formula	space group	case	experiment	functional	remark	result
Co3Ni2Si10	C2/m	+1% uniaxial strain along [010]	-	PBE	-	a-axis length 12.59 Å; b lattice parameter 3.837 Å; unit-cell parameter c 9.301 Å; volumetric mass density 4.898 g/cm^3; avg. NN distance r_NN 2.312 Å; shortest Si–X distance (X in the first shell) 2.294 Å
trigonal titanium niobium aluminum carbide (Ti3Nb3Al2C4)	P3m1	-	-	MACE-MPA-0 (machine-learned potential)	-	atomic volume 13 Å^3/atom
monoclinic ordered GaP0.75As0.25	Cm	-	-	PBEsol	-	⟨d⟩ from the Ga site to its 4 NNs 2.379 Å
RuRh3Co2	C2/m	+1.2% biaxial strain in the (001) plane	-	PBEsol	doubtful	ΔE vs. the undeformed cell 6.203 meV/atom
trigonal indium aluminum nitride (In5AlN6)	P31m	-	-	PET-OMat-S+D3(BJ) (machine-learned potential)	-	formation energy per atom -0.3 eV per atom
CdHgTe2	P-4m2	at 4 GPa	-	r2SCAN	-	atomic volume 33 Å^3/atom
galena (PbS)	-	-	volume = 25.98 Å³/atom (200 K, diffraction)	LDA	-	atomic volume 24 Å^3/atom
cubic cesium rubidium zirconium chloride (CsRbZrCl6)	F-43m	+0.8% axial strain in the [110] direction	-	PBE	-	atomic volume 33 Å^3/atom
tetragonal zirconium tungsten oxide (ZrWO5)	I4mm	at 4.5 gigapascals	-	PBEsol	-	atomic volume 19 Å^3/atom
corundum-type Mn2O3	R-3c	-	Mn2O3 (Ia-3): volume = 10.45 Å³/atom (diffraction)	MACE-MPA-0 (machine-learned potential)	-	atomic volume 11 Å^3/atom
rhombohedral NbCu intermetallic	R-3m	-	-	PBEsol	-	formation energy per atom 0.3 eV per atom
hexagonal ordered Ta0.5Nb0.5N	P-6m2	-	-	PBE	without LO-TO splitting	highest optical phonon frequency at Γ 639 cm-1
W3Mo5N8	P-3m1	-3% uniaxial strain along [1-100]	-	r2SCAN	-	atomic volume 10 Å^3/atom
tetragonal Rb2FBr	P4/mbm	+1% uniaxial deformation along [100], cell otherwise fixed	-	r2SCAN	-	electron band mass 0.42 m_e
AgAuF4	I4/mcm	-	-	PBE+D3(BJ)	-	electron band mass 1.53 m_e
wurtzite AlN	P6_3mc	-	band gap = 6.2 eV (wurtzite, 300 K, direct)	WC	-	calculated band gap 4.2 eV
InAlSn2O6	R3	-1% biaxial strain in the (0001) plane	-	LDA	-	hole conductivity effective mass (directional harmonic mean) 2.283 m_e
La2Pt3Pd3	P-4m2	+2% biaxial strain in the (100) plane	-	PBEsol	-	atomic volume 19 Å^3/atom
trigonal magnesium zinc telluride (Mg5ZnTe6)	P31m	-	-	PET-OMAD-S (machine-learned potential)	-	formation energy per atom -0.8 eV per atom
tetragonal potassium palladium chloride (K2PdCl4)	P4/mmm	-	volume = 28.77 Å³/atom (diffraction)	r2SCAN+rVV10	-	atomic volume 28 Å^3/atom
hexagonal gallium vanadium nitride (Ga3V3N8)	P-6	+1.6% axial strain in the [11-20] direction	-	PBE	doubtful: it includes the strain energy of another functional's geometry	ΔE vs. the undeformed cell -1.769 meV/atom
cubic ordered Ba0.5Sr0.5NbO3	Fm-3m	-	-	SevenNet-0 (machine-learned potential)	-	arithmetic mean of the Voigt and Reuss shear moduli 72.24 GPa; modulus of elasticity (Hill average) 189.8 GPa; C11 304.4 GPa; C12 102.0 GPa; C44 57.50 GPa; Poisson's ratio (Voigt–Reuss–Hill average) 0.313
trigonal ordered Mg0.5Zn0.5S0.5Se0.5	P3m1	+0.8% axial strain in the [0001] direction	-	PBEsol	without LO-TO splitting	highest optical phonon frequency at Γ 349 cm-1
hexagonal silver copper nickel oxide (AgCuNi2O4)	P6_3/mmc	-	-	PBE+U	-	a-axis length 3.005 Å; unit-cell parameter c 23.59 Å